{"formula": "orthorhombic Ca2SnS4 (calcium tin sulfide)", "sg": "Cmmm", "xc": "r2SCAN+rVV10", "remark": "without LO-TO splitting", "highest zone-center phonon [cm⁻¹]": 303}
{"formula": "orthorhombic ordered Zr0.5Ti0.5O2", "sg": "P21212", "measured": "Zr0.5Ti0.5O2 (zirconium titanate, Zr/Ti disordered, Pbcn): highest zone-centre phonon 790 cm⁻¹ (powder, Raman spectroscopy)", "xc": "DFT (r2SCAN)", "remark": "without LO-TO splitting", "highest zone-center phonon [cm⁻¹]": 791}
{"formula": "rhombohedral Cs4CaMg3F12 (cesium calcium magnesium fluoride)", "sg": "R-3m", "xc": "DFT (r2SCAN)", "remark": "without LO-TO splitting", "highest zone-center phonon [cm⁻¹]": 547}
{"formula": "Bi2P4O13", "sg": "C2/c", "xc": "DFT (r2SCAN)", "remark": "without LO-TO splitting", "highest zone-center phonon [cm⁻¹]": 1263}
{"formula": "rhombohedral TaNSe", "sg": "R-3m", "xc": "r2SCAN+rVV10", "remark": "without LO-TO splitting", "highest zone-center phonon [cm⁻¹]": 609}
{"formula": "SD-Li2PO2N", "xc": "DFT (r2SCAN)", "remark": "without LO-TO splitting", "highest zone-center phonon [cm⁻¹]": 1107}
{"formula": "NaGdCoWO6", "sg": "P21", "xc": "r2SCAN+U", "remark": "without LO-TO splitting", "highest zone-center phonon [cm⁻¹]": 852}
{"formula": "orthorhombic ZnAlF5·2H2O", "sg": "Imma", "xc": "DFT (r2SCAN)", "remark": "without LO-TO splitting", "highest zone-center phonon [cm⁻¹]": 3614}
{"formula": "rhombohedral MgCrF6 (magnesium chromium fluoride)", "sg": "R-3", "xc": "r2SCAN+U", "remark": "without LO-TO splitting", "highest zone-center phonon [cm⁻¹]": 654}
{"formula": "monoclinic Ca2CoTiO6 (calcium cobalt titanium oxide)", "sg": "P21/c", "xc": "r2SCAN+U", "remark": "without LO-TO splitting", "highest zone-center phonon [cm⁻¹]": 778}
{"formula": "triclinic C10H8MnN6O4S2", "sg": "P-1", "xc": "r2SCAN+rVV10", "remark": "without LO-TO splitting", "highest zone-center phonon [cm⁻¹]": 3232}
{"formula": "cubic Ni(NO3)2 (nickel nitrate)", "sg": "Pa-3", "xc": "r2SCAN+U", "remark": "without LO-TO splitting", "highest zone-center phonon [cm⁻¹]": 1481}
{"formula": "tetragonal BaNdMn2O5 (barium neodymium manganese oxide)", "sg": "P4/mmm", "xc": "r2SCAN+U", "remark": "has imaginary modes; without LO-TO splitting", "highest zone-center phonon [cm⁻¹]": 542}
{"formula": "CoAlCr4S8", "sg": "F-43m", "xc": "DFT (r2SCAN)", "remark": "without LO-TO splitting", "highest zone-center phonon [cm⁻¹]": 423}
{"formula": "Cs2KCoF6", "sg": "Immm", "xc": "r2SCAN+U", "remark": "without LO-TO splitting", "highest zone-center phonon [cm⁻¹]": 513}
{"formula": "tetragonal CsIn3 intermetallic", "sg": "I-4m2", "xc": "DFT (r2SCAN)", "remark": "without LO-TO splitting", "highest zone-center phonon [cm⁻¹]": 192}
{"formula": "tetragonal C8H24FeGe4N2S10", "sg": "I-4", "xc": "r2SCAN+rVV10", "remark": "without LO-TO splitting", "highest zone-center phonon [cm⁻¹]": 3176}
{"formula": "tetragonal Sr2CuRhO6 (strontium copper rhodium oxide)", "sg": "I4/m", "xc": "DFT (r2SCAN)", "remark": "without LO-TO splitting", "highest zone-center phonon [cm⁻¹]": 646}
{"formula": "orthorhombic ZnFeRhO4 (zinc iron rhodium oxide)", "sg": "Imma", "xc": "r2SCAN+U", "remark": "without LO-TO splitting", "highest zone-center phonon [cm⁻¹]": 642}
{"formula": "hexagonal TlCoCl3 (thallium cobalt trichloride)", "sg": "P63/mmc", "xc": "r2SCAN+U", "remark": "without LO-TO splitting", "highest zone-center phonon [cm⁻¹]": 283}
{"formula": "perovskite calcium stannate", "xc": "DFT (r2SCAN)", "remark": "without LO-TO splitting", "highest zone-center phonon [cm⁻¹]": 725}
{"formula": "La2B8O15", "sg": "P2/c", "xc": "DFT (r2SCAN)", "remark": "without LO-TO splitting", "highest zone-center phonon [cm⁻¹]": 1288}
{"formula": "Cu2InAlSe2S2", "sg": "P1", "xc": "DFT (r2SCAN)", "remark": "without LO-TO splitting", "highest zone-center phonon [cm⁻¹]": 419}
{"formula": "monoclinic CaCO3 (calcium carbonate)", "sg": "P21", "measured": "CaCO3 (Pnma): highest zone-centre phonon 1575 cm⁻¹ (298 K, Raman spectroscopy)", "xc": "DFT (r2SCAN)", "remark": "has imaginary modes; without LO-TO splitting", "highest zone-center phonon [cm⁻¹]": 1498}